Task: estimate the r²SCAN result for Ba1 Cu2 O2 (space group I41/amd) (-3% biaxial strain in the (100) plane).
Answer: lattice constant c 9.757 Å, density 6.141 g/cm³, mean distance to the nearest neighbour 1.955 Å, shortest distance from Ba to its first shell of neighbours 2.504 Å, longest distance from Ba to its first shell of neighbours 2.958 Å and strain normal to the (100) plane 3.302 %
Measurements on unstrained Ba1 Cu2 O2 (I41/amd) find a = 5.722, c = 10.064 Å (diffraction).

Q: What does GGA-PBEsol give for B6 P1 (space group R-3m) (+1% biaxial strain in the (10-10) plane)?
A: The lattice constant c is 11.91 Å, the density is 2.580 g/cm³, the mean distance to the nearest neighbour is 1.770 Å, the shortest distance from P to its first shell of neighbours is 1.909 Å, the longest distance from P to its first shell of neighbours is 1.921 Å and the strain normal to the (10-10) plane is -0.353 %.
When unstrained B6 P1 (boron carbide type, R-3m) is measured, the density is 2.599 g/cm³ (300 K, pycnometric). When unstrained B6 P1 (rhombohedral, R-3m) is measured, a = 5.984, c = 11.85 Å (hexagonal axes).

Q: What does GGA-PBE give for GaAlN2 (space group P3m1) (-2.4% biaxial strain in the (10-10) plane)?
A: The lattice constant c is 15.06 Å, the density is 4.771 g/cm³, the mean distance to the nearest neighbour is 1.901 Å, the shortest distance from Al to its first shell of neighbours is 1.881 Å, the longest distance from Al to its first shell of neighbours is 1.916 Å and the strain normal to the (10-10) plane is 1.526 %.

Q: What does PBE+D3(BJ) give for S1 Se3 W2 (space group P-6m2) (-3% uniaxial strain along [11-20])?
A: The lattice constant c is 25.37 Å, the density is 9.357 g/cm³, the mean distance to the nearest neighbour is 2.480 Å, the shortest distance from S to its first shell of neighbours is 2.404 Å, the longest distance from S to its first shell of neighbours is 2.426 Å and the mean transverse strain is 0.468 %.

Q: What does GGA-PBEsol give for Ca1 Mg2 Sb2 (space group P-3m1) (+1.2% biaxial strain in the (10-10) plane)?
A: The lattice constant c is 7.542 Å, the density is 3.911 g/cm³, the mean distance to the nearest neighbour is 2.917 Å, the shortest distance from Ca to its first shell of neighbours is 3.229 Å, the longest distance from Ca to its first shell of neighbours is 3.258 Å and the strain normal to the (10-10) plane is -0.765 %.
Experimentally, unstrained Ca1 Mg2 Sb2 (Al2CaSi2 type, P-3m1) has a density of 3.95 g/cm³ (direct density measurement). Experimentally, unstrained Ca1 Mg2 Sb2 (CaAl2Si2 type, trigonal, P-3m1) has a = 4.66, c = 7.58 Å (literature diffraction).

Task: estimate the GGA-PBE result for Sn2GeSeTe2 (space group P-3m1) (-1.5% biaxial strain in the (10-10) plane).
Answer: lattice constant c 10.49 Å, density 6.256 g/cm³, mean distance to the nearest neighbour 3.002 Å, shortest distance from Sn to its first shell of neighbours 3.007 Å, longest distance from Sn to its first shell of neighbours 3.157 Å and strain normal to the (10-10) plane 1.146 %

Q: What does LDA give for B1 Ga1 P1 Sb1 (space group P3m1) (+1.6% biaxial strain in the (10-10) plane)?
A: The lattice constant c is 6.324 Å, the density is 5.070 g/cm³, the mean distance to the nearest neighbour is 2.147 Å, the shortest distance from Sb to its first shell of neighbours is 2.288 Å, the longest distance from Sb to its first shell of neighbours is 2.306 Å and the strain normal to the (10-10) plane is -0.610 %.

Q: What does GGA-PBE give for Al1 N1 (-1.6% biaxial strain in the (10-10) plane)?
A: The lattice constant c is 4.944 Å, the density is 3.261 g/cm³, the mean distance to the nearest neighbour is 1.889 Å, the shortest distance from N to its first shell of neighbours is 1.889 Å, the longest distance from N to its first shell of neighbours is 1.899 Å and the strain normal to the (10-10) plane is 0.998 %.
As measured, unstrained Al1 N1 (point group 6mm, P63mc) has a density of 3.26 g/cm³. As measured, unstrained Al1 N1 (wurtzite, P63mc) has a = 3.112, c = 4.982 Å.

Task: estimate the GGA-PBE result for Mg1 O5 Sn4 (space group R3m) (remark: doubtful).
Answer: lattice constant c 59.95 Å

Q: What does GGA-PBE give for Cs2 La1 O8 Ta2 (space group P4/mmm) (+0.8% uniaxial strain along [100])?
A: The lattice constant c is 15.36 Å, the density is 6.256 g/cm³, the mean distance to the nearest neighbour is 2.316 Å, the shortest distance from Cs to its first shell of neighbours is 3.257 Å, the longest distance from Cs to its first shell of neighbours is 3.374 Å and the mean transverse strain is -0.141 %.

Q: What does GGA-PBE give for Ca1 O2 Pb1 (space group Pmma) (remark: doubtful)?
A: The lattice constant c is 5.470 Å.

Q: What does PBE+D3(BJ) give for O2 P2 Pb2 Zn3 (space group I4/mmm) (-2.4% uniaxial strain along [100])?
A: The lattice constant c is 18.18 Å, the density is 7.952 g/cm³, the mean distance to the nearest neighbour is 2.332 Å, the shortest distance from Pb to its first shell of neighbours is 2.584 Å, the longest distance from Pb to its first shell of neighbours is 2.636 Å and the mean transverse strain is 0.922 %.

Task: estimate the r²SCAN result for CsAgF3 (space group I4/mcm) (-3.6% biaxial strain in the (100) plane).
Answer: lattice constant c 8.415 Å, density 5.837 g/cm³, mean distance to the nearest neighbour 2.293 Å, shortest distance from Ag to its first shell of neighbours 2.104 Å, longest distance from Ag to its first shell of neighbours 2.104 Å and strain normal to the (100) plane 4.369 %
Measurements on unstrained CsAgF3 (I4/mcm) find a = 6.489, c = 8.52 Å (diffraction).

Task: estimate the GGA-PBEsol result for Mg1 O6 Si2 Zn1 (space group R3) (+1% biaxial strain in the (10-10) plane).
Answer: lattice constant c 13.84 Å, density 4.429 g/cm³, mean distance to the nearest neighbour 1.823 Å, shortest distance from O to its first shell of neighbours 1.766 Å, longest distance from O to its first shell of neighbours 2.025 Å and strain normal to the (10-10) plane -0.557 %

Q: What does GGA-PBEsol give for Cu2 Se2 Tl1 (space group I4/mmm) (-2.4% biaxial strain in the (100) plane)?
A: The lattice constant c is 13.79 Å, the density is 8.269 g/cm³, the mean distance to the nearest neighbour is 2.596 Å, the shortest distance from Tl to its first shell of neighbours is 3.286 Å, the longest distance from Tl to its first shell of neighbours is 3.286 Å and the strain normal to the (100) plane is 2.132 %.
When unstrained Cu2 Se2 Tl1 (I4/mmm) is measured, a = 3.857, c = 14.038 Å.

Q: What does GGA-PBEsol give for T′-La2CuO4 (space group I4/mmm) (+0.5% uniaxial strain along [100])?
A: The lattice constant c is 12.48 Å, the density is 6.857 g/cm³, the mean distance to the nearest neighbour is 2.193 Å, the shortest distance from Cu to its first shell of neighbours is 1.976 Å, the longest distance from Cu to its first shell of neighbours is 1.991 Å and the mean transverse strain is -0.172 %.
In the lab, unstrained La2CuO4 (Cmce) shows a density of 7.03 g/cm³ (single crystal, annealed in N2). In the lab, unstrained La2CuO4 (tetragonal K2NiF4 type, I4/mmm) shows a = 3.778, c = 13.093 Å.

Q: What does GGA-PBEsol give for Ba10 Br4 Cl1 N5 (space group R-3m) (+0.75% uniaxial strain along [11-20])?
A: The lattice constant c is 116.8 Å, the density is 5.234 g/cm³, the mean distance to the nearest neighbour is 2.932 Å, the shortest distance from N to its first shell of neighbours is 2.778 Å, the longest distance from N to its first shell of neighbours is 2.800 Å and the mean transverse strain is -0.232 %.

Task: estimate the GGA-PBEsol result for tetragonal BaO2 (space group I4/mmm) (-1.6% biaxial strain in the (100) plane).
Answer: lattice constant c 6.644 Å, density 5.963 g/cm³, mean distance to the nearest neighbour 1.844 Å, shortest distance from O to its first shell of neighbours 1.473 Å, longest distance from O to its first shell of neighbours 1.473 Å and strain normal to the (100) plane 1.308 %
When unstrained BaO2 (I4/mmm) is measured, a = 3.807, c = 6.83 Å. When unstrained BaO2 (tetragonal, I4/mmm) is measured, the density is 5.43 g/cm³.

Q: What does GGA-PBEsol give for Al1 In1 O3 (space group R32) (+1% biaxial strain in the (10-10) plane)?
A: The lattice constant c is 13.72 Å, the density is 5.909 g/cm³, the mean distance to the nearest neighbour is 1.973 Å, the shortest distance from In to its first shell of neighbours is 2.073 Å, the longest distance from In to its first shell of neighbours is 2.303 Å and the strain normal to the (10-10) plane is -0.794 %.

Task: estimate the GGA-PBEsol result for CuAu-ordered InGaSb2 (+0.8% uniaxial strain along [100]).
Answer: lattice constant c 6.311 Å, density 5.613 g/cm³, mean distance to the nearest neighbour 2.709 Å, shortest distance from Ga to its first shell of neighbours 2.676 Å, longest distance from Ga to its first shell of neighbours 2.682 Å and mean transverse strain -0.226 %

Q: What does rev-vdW-DF2 give for Sn4Si4C5Ge3 (space group P3m1) (+1.5% biaxial strain in the (10-10) plane)?
A: The lattice constant c is 27.33 Å, the density is 5.043 g/cm³, the mean distance to the nearest neighbour is 2.111 Å, the shortest distance from Ge to its first shell of neighbours is 2.289 Å, the longest distance from Ge to its first shell of neighbours is 2.759 Å and the strain normal to the (10-10) plane is -0.558 %.

Q: What does GGA-PBE give for Al2 Mg1 O6 Si1 (space group P-6m2) (remark: doubtful)?
A: The lattice constant c is 11.67 Å.

Task: estimate the r²SCAN result for Ga1 N2 Sc1 (space group P4/mmm) (-2.4% uniaxial strain along [100]).
Answer: lattice constant c 4.445 Å, density 5.670 g/cm³, mean distance to the nearest neighbour 2.168 Å, shortest distance from Ga to its first shell of neighbours 2.168 Å, longest distance from Ga to its first shell of neighbours 2.223 Å and mean transverse strain 0.499 %

Task: estimate the GGA-PBEsol result for F2 Fe1 (space group P42/mnm) (+2% uniaxial strain along [110]) (remark: not the ground state).
Answer: lattice constant c 2.777 Å, density 4.398 g/cm³, mean distance to the nearest neighbour 2.029 Å, shortest distance from Fe to its first shell of neighbours 2.011 Å, longest distance from Fe to its first shell of neighbours 2.087 Å and mean transverse strain -0.647 %
In the lab, unstrained F2 Fe1 (rutile, P42/mnm) shows a = 4.697, c = 3.309 Å and a density of 4.28 g/cm³.